Computed values

HSE06 gives KLaTi2O6 (P4/mmm, No. 123) a calculated band gap of 3.26 eV. LAK gives IrAl3 (R-3m, No. 166) ([1-100] axis strained by -2.4%, remaining dimensions unchanged) a calculated band gap of 0.00 eV. PBE+D3 gives Ag2BiSbO6 (R3) a calculated band gap of 0.00 eV. HSE06 gives MgSnN2 (R3m) a calculated band gap of 0.73 eV. Measurements on MgSnN2 (alloy, Fm-3m) find a band gap of 2.3 eV. HSE06@PBE gives In2GaAlN4 (Cm, No. 8) (+2% (001) biaxial strain) a calculated band gap of 1.64 eV. r2SCAN gives V2TaCrC4 (C2/m, No. 12) a calculated band gap of 0.00 eV. r2SCAN predicts that Be2ZnF6 (C222, No. 21) (+0.8% (001) biaxial strain) has a calculated band gap of 6.65 eV. PBE+D3(BJ) predicts that AlBNSb (Pmm2, No. 25) (at p = 1.5 GPa) has a calculated band gap of 0.00 eV. PW91 gives Ga6N5P (Cm, No. 8) (+4.5% (001) biaxial strain, out-of-plane dimension fixed) a calculated band gap of 0.00 eV. r2SCAN+rVV10 gives Pd5Hg (P3m1, No. 156) (+1% (11-20) biaxial strain) a calculated band gap of 0.00 eV. LDA predicts that InGaAsSb (P3m1, No. 156) (-1.6% (10-10) biaxial strain) has a calculated band gap of 0.00 eV. r2SCAN+D3(BJ) predicts that MgSnO2 (P4mm, No. 99) (at p = 6 GPa) has a calculated band gap of 0.91 eV. PBE gives willemite-II Si3N4 (I-43d) (-1.5% biaxial strain in the (111) plane) a calculated band gap of 4.06 eV. Experimentally, unstrained Si3N4 (amorphous) has a band gap of 5.0 eV (298 K). PBEsol predicts that BaCu3Ru4O12 (Im-3) has a calculated band gap of 0.00 eV. PBE predicts that gamma-trigermanium tetranitride has a calculated band gap of 2.23 eV. HSE06 gives BiVAl2O6 (R3, No. 146) a calculated band gap of 0.00 eV. PBE predicts that Sn3N4 (P31c) has a calculated band gap of 0.35 eV. Experiment gives Sn3N4 (γ, spinel, Fd-3m) a band gap of 1.55 eV. r2SCAN gives CaAl2ZrO6 (R32, No. 155) a calculated band gap of 4.20 eV. LDA predicts that Co3PdTe4 (P2/m) (-2.4% biaxial strain in the (100) plane) (remark: doubtful) has a calculated band gap of 0.00 eV. r2SCAN+rVV10 gives HfSSe (P3m1, No. 156) a calculated band gap of 1.03 eV. r2SCAN+D3(BJ)-ATM+SOC gives a two-dimensional (2D) nanosheet of CaHBr (calcium hydride bromide) a calculated band gap of 4.71 eV. r2SCAN gives Ag2Cu2PCl (P4mm, No. 99) (remark: doubtful: it relaxed to a cell whose proportions differ from the given one's by over 8%) a calculated band gap of 0.00 eV. PBE0@PBE gives a two-dimensional (2D) nanosheet of BiSbS3 a calculated band gap of 2.01 eV. revPBE+D3(BJ) predicts that Pb5Hg3S4Se4 (R3m) has a calculated band gap of 0.00 eV.